Computed values

At the GGA-PBEsol level, Li2 N2 Sn1 (P-3m1, No. 164) shows a low-frequency dielectric constant of 17.0.

According to revPBE+D3(BJ), In6AlP7 (R3m) has a calculated E_gap of 0.93 eV.

At the PBE+SOC level, Ag1 La1 O2 (R-3m, No. 166) (under 5 GPa pressure) shows a V/N of 18.8 Å³/atom.

According to DFT-LDA, ordered PbSe0.4Te0.6 (C2/m, No. 12) (under biaxial strain of -0.5% in the (001) plane) has a V/N of 29.9 Å³/atom.

At the rev-vdW-DF2 level, ordered Sn0.5Ge0.5O (P21/m, No. 11) shows a direction-averaged hole mass mh (harmonic mean) of 0.561 m_0.

According to GFN1-xTB (tight binding), Co1 Ni4 Si10 (Immm, No. 71) (under biaxial strain of -1.2% in the (001) plane) has a V/N of 14.5 Å³/atom.

At the GGA-PBEsol level, hexagonal Na3Sb (P63/mmc) (+0.8% biaxial strain in the (0001) plane) shows a strain energy of 0.636 meV per atom and a mean biaxial stress (tension positive) of 0.460 GPa.

At the TPSS level, TaNb5N6 (Pmm2) (remark: doubtful: it includes the strain energy of another functional's geometry) shows a ΔHf of -1.22 eV/atom.

At the GGA-PBE level, Cd1 Mg2 O4 Zn1 (P4mm, No. 99) shows a C33 of 115.1 GPa, a C44 of 69.33 GPa, a Voigt-Reuss-Hill Poisson ratio ν_VRH of 0.321, a longitudinal acoustic velocity (polycrystalline average) of 5.961 km s⁻¹, a S-wave velocity of the polycrystalline material of 3.060 km s⁻¹ and a Debye temperature derived from elastic moduli of 458.3 K.

At the GGA-PBEsol level, cristobalite-type BAsO4 shows a ΔHf of -1.76 eV/atom.

According to GGA-PBE, Au1 Bi1 S2 (P3m1, No. 156) has a density of electronic states g(E) within roughly 0.2 eV on either side of the Fermi level of 0.249 states/eV per atom and a Fermi-surface average of vF of 4.180 10⁵ m/s.

At the PET-OMAD-S+D3(BJ) (machine-learned potential) level, ordered MoS0.75Se1.25 (Pm, No. 6) (uniaxial strain ε = -0.5% along [100]) shows a V/N of 17.8 Å³/atom.

According to GGA-PBEsol, Co1 Mo2 Ni1 Si2 (R-3m, No. 166) has a ΔHf of 0.03 eV/atom.

At the EAM (force field) level, Cu5 Ni3 (P2/m, No. 10) (under biaxial strain of +1.5% in the (010) plane) shows a V/N of 11.9 Å³/atom.

At the GGA-PBE level, Al4SbAs3 (P-43m) (+1.5% biaxial strain in the (001) plane, other dimensions held) shows an average nearest-neighbour interatomic distance of 2.548 Å, a minimum distance from Sb to its nearest neighbors of 2.653 Å and a longest Sb bond length in the first coordination shell of 2.653 Å.

At the GGA-PBE level, ordered Sn0.5Si0.5O2 (Cmmm, No. 65) shows an isotropic shear modulus μ (Hill approximation) of 122.3 GPa and a Hill-averaged Young's modulus of 309.9 GPa.

At the GGA-PBEsol level, Ca2 I1 N1 (R-3m, No. 166) (uniaxial strain ε = -3% along [11-20]) shows a V/N of 21.7 Å³/atom.

According to GGA-PBEsol, As1 Mo1 (I41md, No. 109) (cell parameters taken from NbAs) has a density of electronic states g(E) within roughly 0.2 eV on either side of the Fermi level of 0.770 states/eV per atom and a Fermi-surface average of vF of 3.274 10⁵ m/s.

At the Stillinger-Weber (force field) level, Cd1 Hg2 S2 Te2 Zn1 (P3m1, No. 156) (under biaxial strain of +2% in the (0001) plane) shows a strain energy of 6.239 meV per atom and a mean biaxial stress (tension positive) of 1.796 GPa.

According to PBE+D3(BJ), ordered GaTe0.5Se0.5 (P3m1, No. 156) (under biaxial strain of +1.6% in the (0001) plane) has a V/N of 27.7 Å³/atom.

According to r2SCAN meta-GGA, Li2 Na1 O3 V1 (P42/mnm, No. 136) has a net magnetic moment μ of 0.02 μ_B/atom.

At the HSEsol level, O8 Sn1 Ta2 Ti1 (I-42m, No. 121) shows a calculated E_gap of 1.32 eV.

According to GGA-PBEsol, Se2 Si1 (I-42d, No. 122) (cell parameters taken from SiS2) (remark: without LO-TO splitting) has a highest phonon wavenumber at q = 0 (without LO–TO splitting) of 469 cm^-1. When unstrained Se2 Si1 (bulk chain structure of edge-sharing tetrahedra, Ibam) is measured, the highest zone-centre phonon is 515 cm⁻¹ (Raman).

At the PBE+D3(BJ) level, S3 Se1 V1 W1 (P3m1, No. 156) shows a density ρ of 6.460 g cm⁻³, an average nearest-neighbour interatomic distance of 2.406 Å, a lattice parameter along the a axis of 3.176 Å, a cell length c of 24.13 Å and an avg. NN distance at the V site (6 neighbors) of 2.402 Å.

According to PBE+D3(BJ), WMoSe3Te (P3m1) has a V/N of 20.8 Å³/atom.

According to DFT-LDA, In2PI (P-6m2) has a calculated E_gap of 0.00 eV.

According to GGA-PBE, Cu2 Ga1 In1 Ni2 (P-6m2, No. 187) has a V/N of 13.6 Å³/atom.

According to GGA-PBEsol, ordered Zr0.5Ti0.5Si (Pmn21, No. 31) (uniaxial strain ε = -3% along [001]) has a density of electronic states g(E) within roughly 0.2 eV on either side of the Fermi level of 0.278 states/eV per atom, a strain energy of 13.49 meV per atom and a σ_uniaxial (tensile > 0) of -8.751 GPa.

According to DFT-LDA, a 2D slab of Ag1 Br4 Sb1 (remark: doubtful) has a direction-averaged hole mass mh (harmonic mean) of 0.953 m_0.

According to GGA-PBEsol, Ba1 O6 Sr1 Ti2 (Cm, No. 8) has a calculated E_gap of 2.05 eV. When Ba0.5Sr0.5TiO3 (alloy, Pm-3m) is measured, the optical gap is 3.2 eV (film, spin-coated at 8000 rpm on Si, annealed at 850 C, Tauc plot from reflectance).

According to DFT-LDA, I1 In4 N1 (P3m1, No. 156) has a ΔHf of -0.01 eV/atom.

According to r2SCAN meta-GGA, WC-type NbN (P-6m2, No. 187) (under 2.5 GPa pressure) has a calculated E_gap of 0.00 eV. Measurements on NbN (phase not stated) at ambient pressure find a band gap of 0 eV (a metal, no gap).